{"formula": "rock salt terbium monoselenide", "sg": "Fm-3m", "xc": "r2SCAN", "mean Bader basin volume (Tb) [Å³]": 17.8, "mean Bader basin volume (Se) [Å³]": 30.1}
{"formula": "tetragonal Sc₂RhSn", "sg": "P4/mmm", "xc": "r2SCAN", "shear modulus [GPa]": 34.0, "Young's modulus [GPa]": 91.3, "Poisson ratio": 0.34, "density [g/cm³]": 6.59, "hydrostatic bulk modulus [GPa]": 97.4, "universal anisotropy index": 0.34}
{"formula": "cubic Ba₄TiAs₄", "sg": "P-43n", "xc": "r2SCAN+rVV10", "electrons per atom (filled shells, As 4p)": 4.6, "band centre from the valence band top (filled shells, As 4p) [eV]": -1.17}
{"formula": "tetragonal NiRh₄Zn₂Ge", "sg": "P4/mmm", "xc": "r2SCAN", "field gradient Vzz (Ni) [×10²¹ V/m²]": 2.35, "field gradient's asymmetry (Ni)": 0.00, "quadrupole coupling size (Ni) [MHz]": 9.21, "highest NQR line (Ni) [MHz]": 4.61, "field gradient Vzz (Rh) [×10²¹ V/m²]": 1.37, "field gradient's asymmetry (Rh)": 0.11}
{"formula": "tetragonal TlBaUSe₄", "sg": "I4mm", "xc": "r2SCAN+rVV10", "formation energy [eV per atom]": -1.4}
{"formula": "hexagonal UFe₃B₂", "sg": "P6/mmm", "xc": "r2SCAN", "mean Bader charge (U) [e]": 1.22, "mean Bader charge (Fe) [e]": 0.04, "mean Bader charge (B) [e]": -0.67}
{"formula": "Ca4Pd3Ag", "sg": "P4/mmm", "xc": "r2SCAN", "resistivity times mean free path along worst axis [×10⁻¹⁶ Ω m²]": 20.5}
{"formula": "tetragonal Cs₂KZn₂F₇", "sg": "I4/mmm", "xc": "r2SCAN", "electron density of states mass [m_e]": 0.48, "effective density of conduction states at 300 K [per cm³]": 8.3e+18, "distance to the next conduction band [eV]": 1.34, "hole mass [m_e]": 3.2, "hole density of states mass [m_e]": 15, "effective density of valence states at 300 K [per cm³]": 1.5e+21}
{"formula": "triclinic C₁₆H₂₈N₂NiO₁₀S₄", "sg": "P-1", "xc": "r2SCAN+rVV10", "electron effective mass [electron masses]": 1.60}
{"formula": "orthorhombic K₂LiTlSb₂", "sg": "Ibam", "xc": "r2SCAN+rVV10", "states at the Fermi level [per eV per atom]": 0.078}
{"formula": "shandite-type Pd₃Pb₂Se₂", "xc": "r2SCAN", "states at the Fermi level [per eV per atom]": 0.38}
{"formula": "tetragonal TaNb₂W₅", "sg": "I4/mmm", "xc": "r2SCAN", "resistivity times mean free path along worst axis [×10⁻¹⁶ Ω m²]": 10.3}
{"formula": "triclinic IBrCl₂", "sg": "P-1", "xc": "HSE06", "computed band gap [eV]": 2.4}
{"formula": "monoclinic Li₃Cr₂HfS₆", "sg": "C2/m", "xc": "r2SCAN", "computed band gap [eV]": 0.0}
{"formula": "tetragonal Ba₂Pd₄AuBi₃", "sg": "P-4m2", "xc": "r2SCAN+rVV10", "mean Bader charge (Ba) [e]": 1.31, "mean Bader charge (Pd) [e]": -0.53, "mean Bader charge (Au) [e]": -0.51, "mean Bader charge (Bi) [e]": 0.00}
{"formula": "orthorhombic Pd₅Sb", "sg": "Cmmm", "xc": "r2SCAN", "interband ε2 (0.5 eV)": 87, "interband ε2 (0.75 eV)": 46, "interband ε2 (1 eV)": 48, "interband ε2 (1.25 eV)": 38, "interband ε2 (1.5 eV)": 28, "interband ε2 (2 eV)": 20}
{"formula": "orthorhombic BaZnCl₄", "sg": "Pnna", "xc": "r2SCAN+rVV10", "formation energy [eV per atom]": -2.2}
{"formula": "VRh", "sg": "Cmmm", "xc": "r2SCAN", "states at the Fermi level per eV per atom of its element (V 3d)": 0.62, "states at the Fermi level per eV per atom of its element (Rh 4d)": 0.19}
{"formula": "C12H15Cl2O4P", "sg": "P21", "xc": "r2SCAN+rVV10", "distance to the next valence band [eV]": 0.00}
{"formula": "triclinic C₃H₁₅Mo₃N₃S₄", "sg": "P-1", "measured": "volume 11.07 Å³/atom (173 K, diffraction)", "xc": "r2SCAN+rVV10", "volume [Å³ per atom]": 11}
{"formula": "tetragonal Rb₂Ca₂BiP", "sg": "P4mm", "xc": "HSE06", "computed band gap [eV]": 1.7}
{"formula": "Sr2MgZn", "sg": "P4/mmm", "xc": "r2SCAN", "unscreened plasma energy of free electrons [eV]": 4.35, "least unscreened plasma energy over polarisations [eV]": 4.27, "lowest plasmon [eV]": 8.87, "plasmonic quality −ε1/ε2 at 633 nm": 0.43, "sunlight absorbed by an opaque piece [%]": 33, "daylight through a 10 nm film [%]": 38}
{"formula": "orthorhombic AgCuIn₂Sn₂S₈", "sg": "Imm2", "xc": "r2SCAN", "elastic constant (C11) [GPa]": 125, "elastic constant (C12) [GPa]": 39.1, "elastic constant (C13) [GPa]": 62.9, "elastic constant (C22) [GPa]": 113, "elastic constant (C23) [GPa]": 62.2, "elastic constant (C33) [GPa]": 96.0}
{"formula": "monoclinic BaMn₂TiSi₂O₁₀", "sg": "P2₁/m", "xc": "r2SCAN+U", "formation energy [eV per atom]": -2.8}